First-principles data

We ran r2SCAN meta-GGA on fcc Co (spin-paired calculation) and found that its mean atomic volume is 9.9 A^3/atom. In experiments on Co (Fm-3m), the volume is 11.17 Å³/atom (diffraction).

We ran r2SCAN meta-GGA on cubic Li-Mg-Au-Sn compound LiMgAuSn (F-43m) and found that its mean atomic volume is 18.2 A^3/atom. In experiments on LiMgAuSn (F-43m), the volume is 16.89 Å³/atom (diffraction).

When orthorhombic SiPS (Pnna) is calculated with HSE06+D3, the mean atomic volume is 19.9 A^3/atom.

We ran r2SCAN+rVV10 on orthorhombic ordered Na2Mg0.5Hg0.5F4 (Immm) and found that its mean atomic volume is 14.1 A^3/atom.

When LuAgTe2 (P3m1) is calculated with r2SCAN meta-GGA, the mean atomic volume is 31.1 A^3/atom.

When monoclinic ZrNF (P21/m) is calculated with r2SCAN+rVV10, the mean atomic volume is 12.7 A^3/atom.

When SrCd2Br6 (Pbcn) is calculated with rev-vdW-DF2, the mean atomic volume is 30.1 A^3/atom.

We ran r2SCAN meta-GGA on glaserite-type K1.5Na0.5SeO4 (P-3m1) and found that its mean atomic volume is 15.8 A^3/atom. As measured, it has a volume of 16.29 Å³/atom (diffraction).